Simulation summary

We ran DFT-LDA on hexagonal SrPtAs (P63/mmc) and found that its density of electronic states g(E) within roughly 0.4 eV on either side of the Fermi level is 0.546 states/eV per atom.
In experiments on Si3N4 (amorphous), the band gap is 5.0 eV (298 K). We ran HSE06@PBE on willemite-II Si3N4 (I-43d) and found that its calculated width of the largest electronic gap close to E_F is 5.492 eV and its calculated HOMO-LUMO energy gap ΔE_HL is 5.492 eV.
We ran PBEsol+U on monoclinic Cs2AuCuO2(010) surface (C2/m) (8.7 Å film) and found that its calculated minimum direct band gap is 1.301 eV.
When orthorhombic WMoGeSi3(010) surface (Amm2) (9.1 Å film) is calculated with DFT (r2SCAN), the mean NN distance is 2.531 Å, the film thickness (nucleus to nucleus) is 7.286 Å and the minimum interatomic distance is 2.474 Å.
When triclinic SnSi3S4Se4 (P1) is calculated with DFT (PBEsol), the electron effective mass m* is 0.39 m_e.
When cubic SrMgAlTaO6 (F-43m) is calculated with DFT (PBE), the average high-frequency dielectric constant is 4.435.
We ran PBE+D3(BJ) on orthorhombic WHfS4 (Pmma) and found that its volume is 19.2 Å^3/atom.
We ran DFT (PBE) on TaNbN2 (P-3m1) and found that its density of electronic states g(E) within roughly 0.4 eV on either side of the Fermi level is 0.184 states/eV per atom.
We ran DFT (r2SCAN) on B1 hafnium nitride(001) surface (11.3 Å film) and found that its surface energy γ is 1.62 J/m².
We ran PET-MAD-S 1.6 (machine-learned potential) on tetragonal Si3CGe2(100) surface (I-4m2) (5.5 Å film, hydrogen-capped) and found that its surface energy γ relative to the bulk crystal and gas-phase H2 is -0.043 J/m².
We ran DFT (PBEsol) on a sheet of HfVS4 (P2/m) (1 layer) (remark: doubtful: it includes the strain energy of another functional's geometry) and found that its ΔH_f is -1.19 eV/atom.
We ran DFT (r2SCAN) on a neutral Hf vacancy defect (Vac_Hf) (next to 1 C and 1 N) in monoclinic Hf6Al2CN (C2/m) (30-atom cell, from the pure elements) and found that its defect formation enthalpy ΔH_f is 4.18 eV.
We ran DFT (PBE) on orthorhombic NbMo(100) surface (Cmmm) (11.3 Å film) and found that its surface energy γ is 3.08 J/m².
When orthorhombic CoFe(001) surface (Imma) (4.0 Å film) is calculated with DFT-LDA, the vacuum work function is 4.83 eV.
As measured, InN (P63mc) has a volume of 15.39 Å³/atom (diffraction). We ran DFT (PBE) on wurtzite indium nitride and found that its volume is 16.1 Å^3/atom.
We ran SevenNet-l3i5 (machine-learned potential) on Cu substituting for Sn in α-SnO (P4/nmm) (1 in 16) (remark: doubtful: it includes the strain energy of another functional's geometry) and found that its substitution energy E_sub is 1.99 eV.